Simulation summary

Within PBE+D3, Sn2GeSi [P-4m2] (-1.5% biaxial strain in the (001) plane, other dimensions held) (remark: doubtful: the k-mesh, or the interpolation on it, may be too coarse; without LO-TO splitting) is found to have a highest optical phonon frequency at Γ of 329 cm⁻¹.

LiMnAs [P4/nmm, no. 129] was studied in GGA-PBEsol, where its mass per unit volume equals 4.887 g/cc, its avg. NN distance rNN equals 2.515 angstrom, its a-axis length equals 3.827 angstrom, its lattice parameter c equals 6.346 angstrom and its mean distance between the lithium site and the 13 closest atoms equals 2.987 angstrom. In experiments on LiMnAs (LiMnP type, P4/nmm), the density is 4.02 g/cm³ (measured density).

layered LiNiO2 [R-3m, no. 166] (-1.5% biaxial strain parallel to (0001)) was studied in GGA-PBE, where its a-axis length equals 2.853 angstrom, its lattice parameter c equals 14.34 angstrom, its mass per unit volume equals 4.814 g/cc, its avg. NN distance rNN equals 2.000 angstrom, its minimum first-shell distance around O equals 1.963 angstrom and its maximum first-shell bond length around oxygen equals 2.112 angstrom. As measured, unstrained LiNiO2 (layered, R-3m) has a density of 4.8 g/cm³ (theoretical (crystallographic) density). As measured, unstrained LiNiO2 (α-NaFeO2 type, R-3m) has a = 2.878, c = 14.19 Å.

Within GGA-PBE, RuZr3Ni2Si3 [P3m1, no. 156] is found to have a formation energy per atom of -0.50 eV atom⁻¹.

BaZrO2Se [P4/mmm, no. 123] was studied in MACE-MPA-0 (machine-learned potential), where its VRH shear modulus G equals 49.27 GPa, its Hill-averaged Young's modulus equals 125.0 GPa, its elastic stiffness constant C11 equals 193.1 GPa, its elastic stiffness constant C12 equals 97.11 GPa, its elastic stiffness constant C13 equals 29.78 GPa and its elastic stiffness constant C33 equals 141.7 GPa.

In2PAs [P3m1] (P3m1 order with 33% unlike pairs) was studied in GGA-PBEsol, where its energy relative to the P3m1 ordering with 17% unlike pairs equals 0.253 meV per atom.

PbZrN2 [P4/nmm, no. 129] was studied in vdW-DF, where its mh* (harmonic average over directions) equals 0.281 m_0.

ZrTa2C3 [P-3m1] (+0.8% uniaxial strain along [0001]) was studied in r2SCAN+SOC, where its cell volume per atom equals 11.7 Å^3/atom.

AuNi9In2 [Cmmm, no. 65] (at a pressure of 6 GPa) was studied in GGA-PBE, where its a-axis length equals 5.217 angstrom, its unit-cell parameter b equals 15.65 angstrom, its lattice parameter c equals 3.681 angstrom, its mass per unit volume equals 10.55 g/cc, its avg. NN distance rNN equals 2.593 angstrom and its mean distance between the nickel site and the 12 closest atoms equals 2.607 angstrom.

Within DFT-LDA, Pt2Cu2InAl [P-6m2, no. 187] is found to have a density of states at the Fermi level of 0.298 states/eV per atom.

Co2AlO4 [Fd-3m, no. 227] was studied in GGA-PBE, where its magnetic moment equals 1.00 μ_B/atom.

Ba3TaTi2O9 [P4/mmm] was studied in MACE-MPA-0 (machine-learned potential), where its lowest Γ-point phonon frequency excluding acoustic modes (imaginary reported as negative) equals -70.30 cm⁻¹.

Na3SbS4 [I-43m, no. 217] was studied in revTPSS, where its theoretical band gap Eg equals 2.14 eV.

Within GGA-PBE, Hf2Ti2VN5 [I4/mmm, no. 139] is found to have a cell volume per atom of 10.4 Å^3/atom.

Co2HgCd [Fm-3m, no. 225] was studied in GGA-PBEsol (remark: not the ground state), where its magnetic moment equals 0.00 μ_B/atom.

A nanosheet of W2SnS5Se was studied in GGA-PBEsol, where its theoretical band gap Eg equals 0.24 eV.

Within GGA-PBE, 24R-SiC (at a pressure of 16 GPa) is found to have a volume change of -6.401 %.

Ge3Si3N8 [C2, no. 5] (+2.4% biaxial strain parallel to (010)) was studied in PET-OMat-S (machine-learned potential), where its strain-induced change in total energy equals 12.33 meV per atom and its ⟨σ∥⟩ (tension positive) equals 7.605 GPa.

Within GGA-PBE, Cd4Mg3ZnTe8 [I-4m2] (at 1 GPa) is found to have a theoretical direct gap Eg,dir of 1.288 eV.

Within PET-OMat-S (machine-learned potential), Hf4VN3 [P6_3/mmc, no. 194] is found to have an elastic stiffness constant C44 of 77.02 GPa, a Poisson's ratio νH in the Hill approximation of 0.298, a polycrystalline longitudinal sound velocity of 4.810 km/s, a S-wave velocity of the polycrystalline material of 2.581 km/s and a Debye characteristic temperature from elastic data of 359.4 K.

CsPbI3 [Amm2] was studied in AM05 (remark: doubtful: it includes the strain energy of another functional's geometry), where its E − E(Pm-3m) equals -17.05 meV per atom.

Within MACE-MPA-0 (machine-learned potential), PbZn5Se6 [P3m1, no. 156] is found to have a cell volume per atom of 26.0 Å^3/atom.

yavapaiite-type BaMoP2O8 (+1.6% biaxial strain parallel to (001)) was studied in GGA-PBEsol, where its cell volume per atom equals 14.4 Å^3/atom. As measured, unstrained BaMoP2O8 (C2/m) has a volume of 14.06 Å³/atom (diffraction).

Ge3CO8 [C2] was studied in RPBE (remark: doubtful: it includes the strain energy of another functional's geometry), where its formation energy per atom equals -1.11 eV atom⁻¹.